Computed values

Task: estimate the HSE06 result for monoclinic Li2YScS4 (space group No. 10).
Answer: calculated lowest direct band-gap energy E_dir 2.642 eV

Q: What does GW (G0W0 from LDA) give for trigonal Al3P2As (space group No. 156) (pressurized to 1 GPa)?
A: The calculated lowest direct band-gap energy E_dir is 2.945 eV.

Task: estimate the HSE06@PBE result for orthorhombic Cs3AuGe4 (space group No. 59) ((001) biaxial strain, ε = +1.2%).
Answer: calculated lowest direct band-gap energy E_dir 1.415 eV

Q: What does PBEsol0 give for β-MgMoO4 (space group No. 12) ((001) biaxial strain, ε = -0.75%)?
A: The calculated lowest direct band-gap energy E_dir is 6.103 eV.
As measured, unstrained MgMoO4 (C2/m) has a band gap of 4.97 eV (single crystal, optical absorption edge).

Q: What does DD-r²SCANH give for trigonal SrBi2O6 (space group No. 162) (+3% uniaxial deformation along [11-20], cell otherwise fixed)?
A: The calculated lowest direct band-gap energy E_dir is 3.286 eV and the median photon energy hν for optical transitions is 9.149 eV.

Task: estimate the HSE06 result for monoclinic Bi3SbS3 (space group No. 11) ((100) plane strained biaxially by +2%, remaining dimensions unchanged).
Answer: calculated lowest direct band-gap energy E_dir 1.031 eV

Q: What does LDA give for rhombohedral NaBrF2 (space group No. 166) (pressurized to 15 GPa)?
A: The calculated lowest direct band-gap energy E_dir is 0.255 eV.

Task: estimate the HSE06 result for Sr2Bi2O2Se3 (space group C2/m) (at 4 GPa).
Answer: calculated lowest direct band-gap energy E_dir 1.713 eV

Task: estimate the MS-PBEl result for RhSbS (space group Pmn21) (+0.75% uniaxial strain along [100]) (remark: doubtful: the gap is so narrow that the bands may be crossed or inverted).
Answer: calculated lowest direct band-gap energy E_dir 1.013 eV

Task: estimate the PBE0@PBE result for tetragonal CsLaSn2O6 (space group No. 123) (-1.5% uniaxial deformation along [001], cell otherwise fixed).
Answer: calculated lowest direct band-gap energy E_dir 3.883 eV

Q: What does PBEsol give for Ag3InP2O8 (space group C2/m) (+1.5% biaxial strain in the (001) plane)?
A: The calculated lowest direct band-gap energy E_dir is 1.339 eV.

Q: What does PBE0 give for AlGa3Te3Se (space group Cm)?
A: The calculated lowest direct band-gap energy E_dir is 2.141 eV.

Q: What does HSE06@PBE give for ZrSnSe2S2 (space group P-4)?
A: The calculated lowest direct band-gap energy E_dir is 2.158 eV.

Task: estimate the HSE06 result for tetragonal CdZnGe2As4 (space group No. 82) (ε_[001] = +0.8%, uniaxial).
Answer: calculated lowest direct band-gap energy E_dir 0.723 eV, strain energy Es 0.313 meV atom⁻¹ and stress along the uniaxial loading direction (positive for tension) 0.519 GPa

Task: estimate the rSCAN result for trigonal Mo2W2S5Te3 (space group No. 156) (remark: doubtful: the gap is so narrow that the bands may be crossed or inverted).
Answer: calculated lowest direct band-gap energy E_dir 0.651 eV

Task: estimate the r²SCAN+rVV10 result for rhombohedral Sb4SSeTe4 (space group No. 160) (remark: doubtful: the gap is so narrow that the bands may be crossed or inverted).
Answer: calculated lowest direct band-gap energy E_dir 0.144 eV